- alpha-TeO2 (P41212), -1.2% uniaxial strain along [100]: PBEsol (remark: without LO-TO splitting) maximum zone-center phonon frequency (no LO-TO splitting) 723 cm-1; vs expt.: unstrained TeO2 (P43212): highest zone-centre phonon = 786 cm⁻¹ (single crystal, 85 K, Raman scattering)
- MoGaOI4 (C2): LDA (remark: doubtful: it includes the strain energy of another functional's geometry) formation energy -0.90 eV per atom
- ZrPtSn (F-43m), +3% uniaxial strain along [001]: PBEsol strain energy 8.570 meV/atom, uniaxial normal stress (compression negative) 4.424 GPa
- MnCoAl (P4/nmm): HSE12 (remark: doubtful: it relaxed to a cell whose proportions differ from the given one's by over 8%) cell volume per atom 14.8 Å³/atom